First-principles data

trigonal Mg$_{4}$SnSiO$_{8}$ (space group #156) | PBEsol | lowest ω$_{opt}$(Γ) (< 0 if imaginary): 97.52 cm-1 | average electronic part of the relative permittivity: 3.242 | directionally averaged long-wavelength refractive index: 1.801 | birefringence n$_{∥}$ − n$_{⊥}$ relative to the optic axis: 0.064
cubic cadmium oxide (space group #225) | PBE+D3 | theoretical E$_{gap}$: 0.00 eV; vs measured: band gap = 0.84 eV (100 K, thermoreflectance)
tetragonal Mo5Si3 (space group I4/mcm) | LDA | mean atomic volume: 13.8 A^3/atom; vs measured: volume = 14.17 Å³/atom (diffraction)
famatinite-type Cu$_{3}$SbSe$_{4}$, +4.5% shear strain between [110] and [001] | PBE | mean density of states in a window of roughly ±0.2 eV centred on E$_{F}$: 0.385 states/eV per atom | strain energy E$_{s}$: 4.211 meV/atom | stress in shear: 1.248 GPa
ZrAl3-type MnPd$_{3}$, spins ferromagnetic | r²SCAN | net magnetic moment μ: 1.28 μB per atom
monoclinic CuGaSiO4 (space group Cc, No. 9) | PBE | lowest ω$_{opt}$(Γ) (< 0 if imaginary): 83.65 cm-1
orthorhombic ordered Sn$_{0.25}$Si$_{0.25}$Ge$_{0.5}$ (space group #25), at 3 GPa | PET-MAD-S 1.6 (machine-learned potential) (remark: without LO-TO splitting) | highest Γ-point phonon frequency: 382 cm-1
orthorhombic dicobalt germanide (space group #62) | revPBE | net magnetic moment μ: 0.44 μB per atom
monoclinic Cu$_{3}$CoF$_{6}$ (space group #14) | PBE+U | mean atomic volume: 12.7 A^3/atom
cubic CdZnAl$_{4}$O$_{8}$ (space group #216) | PBEsol | electron effective mass: 0.32 m_0
monoclinic HfSnO$_{4}$ (space group #11), +1% biaxial strain in the (010) plane, other dimensions held | PBEsol | electron effective mass: 0.41 m_0
orthorhombic K$_{2}$SbNbO$_{6}$ (space group #25) | LAK | theoretical smallest direct gap: 2.469 eV
tetragonal CaHfO$_{2}$S (space group #123) | PBEsol (remark: doubtful) | directional harmonic mean hole mass ⟨1/m$_{h}$*⟩⁻¹: 1.570 m_0
monoclinic In$_{4}$PAs$_{2}$Sb (space group #8) | PBEsol | unit cell dimension a: 14.40 Å | b: 4.342 Å | lattice constant c: 7.521 Å | calculated density: 5.464 g cm⁻³ | mean nearest-neighbour distance: 2.611 Å | β (conventional cell): 100.1 deg
orthorhombic NbVO$_{4}$ (space group #65), +1.5% biaxial strain in the (001) plane | PBEsol (remark: not the ground state) | maximum site-projected spin moment: 0.993 μB | strain energy E$_{s}$: 5.082 meV/atom | mean biaxial stress (tension positive): 4.986 GPa
orthorhombic DyFe6Ge6 (space group Cmcm, No. 63) | PBE | mean atomic volume: 14.2 A^3/atom